Simulation summary

Task: estimate the DFT-r2SCAN result for the (10-10) surface of Ba5Ca (space group P-62m) (19.1 Å film) (remark: doubtful: the cells may differ in a second way, such as a distortion that only some of them made, so their differences needn't come from the stated change).
Answer: N(E) within ~0.2 eV of EF 1.631 states/eV per atom

Q: What does DFT-PBEsol give for a (110) slab of LaZrPd2 (about 7 Å thick, orientation given in the ordered crystal's axes, with lutetium in place of the outermost lanthanum)?
A: The average nearest-neighbor distance is 2.804 Å, the thickness between the outermost atoms is 4.877 Å and the first-neighbor distance from a substitutional site to the film's host atoms is 3.161 Å.

Q: What does SevenNet-0 (machine-learned potential) give for WSi7GeC7 (space group #8) (dopants far apart) (remark: doubtful: the cells may differ in a second way, such as a distortion that only some of them made, so their differences needn't come from the stated change)?
A: The defect–defect interaction energy (negative if attractive) is -0.410 eV.

Q: What does DFT-r2SCAN give for the point defect Ag(Ge) in scheelite ZrGeO4 (site fraction 1/4)?
A: The substitution energy is 7.74 eV.

Q: What does DFT-r2SCAN give for TaMoN (space group #160)?
A: The mean atomic volume is 12.7 A^3/atom.
As measured, TaMoN (P4/nmm) has a volume of 12.34 Å³/atom (diffraction).

Task: estimate the DFT-HSE06 result for a (110)-oriented surface of MgSc2Fe (space group #123) (film thickness 8.8 Å).
Answer: N(E) within ~0.2 eV of EF 0.608 states/eV per atom

Task: estimate the MS-B86bl result for the point defect Ti(Na) in Na (space group #229) (site fraction 1/32) (remark: doubtful).
Answer: net μ_spin per cell 3.669 μ_B

Task: estimate the DFT-r2SCAN result for the point defect Ge(As) in BaHfAs2O8 (space group #147) (site fraction 1/6).
Answer: calculated largest Eg near the Fermi energy 4.621 eV and calculated energy separation between the highest filled and lowest empty states 0.000 eV

Task: estimate the DFT-r2SCAN result for LaPdGa (space group P-62m).
Answer: lattice constant a 7.300 Å and c-axis length 4.232 Å

Task: estimate the vdW-DF-cx result for Bi substituting for Te (site 3 of 3) in Hf3ZrS5Te3 (space group P3m1) (1 in 12).
Answer: N(E) within ~0.4 eV of EF 0.257 states/eV per atom

Q: What does BLYP give for Mg6LaCu2 (space group #123)?
A: The N(E) within ~0.4 eV of EF is 0.545 states/eV per atom.

Task: estimate the DFT-PBEsol result for a neutral O vacancy in ZnO (space group Pm-3n) (24-atom cell, Zn-rich).
Answer: ΔEf 1.03 eV

Task: estimate the DFT-PBEsol result for a (110)-oriented surface of Fe2AlSi (space group #123) (film thickness 7.9 Å).
Answer: N(E) within ~0.2 eV of EF 0.933 states/eV per atom, spin polarisation of the electronic states near the Fermi level -46.66 % and highest spin magnetic moment among all atomic sites 1.352 μ_B

Q: What does PET-MAD-S 1.6 (machine-learned potential) give for Ti2VSi3 (space group #38)?
A: The mean atomic volume is 13.9 A^3/atom.

Q: What does HISS give for the neutral point defect Cs(Rb) in CsRbTl2I4 (space group #10) (32-atom supercell)?
A: The calculated largest Eg near the Fermi energy is 3.962 eV and the calculated energy separation between the highest filled and lowest empty states is 3.962 eV.

Task: estimate the DFT-r2SCAN result for the point defect Fe(Ru) (7-fold site) in Ru3Co4Ge2Si2 (space group #156) (site fraction 1/9) (remark: doubtful).
Answer: net μ_spin per cell 17.11 μ_B

Task: estimate the DFT-r2SCAN result for a (100) film of Mn2ZrGe2 (about 8 Å thick (on the ordered crystal's own axes), with Ti for the outermost Mn) (remark: doubtful).
Answer: magnetization M 0.32 μ_B/atom

Task: estimate the DFT-PBEsol result for Ti6CoS2 (space group #189).
Answer: mean atomic volume 14.0 A^3/atom

Task: estimate the DFT-r2SCAN result for a (100)-oriented surface of LaAgGa2Al (space group #119) (film thickness 4.3 Å).
Answer: average nearest-neighbor distance 2.677 Å, distance between the top and bottom atomic planes of the slab 2.653 Å and minimum atomic pair distance r_min 2.520 Å

Task: estimate the AM05 result for Ta3V3CrGa (space group R3).
Answer: calculated band gap 0.00 eV

Q: What does DFT-PBEsol give for the point defect Ta(Mo) in orthorhombic CaMoO3 (site fraction 1/8)?
A: The N(E) within ~0.4 eV of EF is 0.469 states/eV per atom.

Q: What does DFT (LDA) give for a (10-11) slab of AgCu2Sn4 (about 7 Å thick, orientation given in the ordered crystal's axes, with aluminum in place of the outermost tin)?
A: The N(E) within ~0.2 eV of EF is 0.334 states/eV per atom.

Q: What does MACE-MPA-0 (machine-learned potential) give for the neutral point defect V(Mn) (site 3 of 4) in Mn7InN2 (space group #123) (relative to the pure elements, supercell of 40 atoms)?
A: The ΔEf is 1.36 eV.

Q: What does DFT-PBEsol give for the point defect C(O) (site 2 of 8) in BiTaO4 (space group #2) (6.25% C doping) (remark: doubtful: two programs disagree under PBEsol)?
A: The highest spin magnetic moment among all atomic sites is 0.961 μ_B.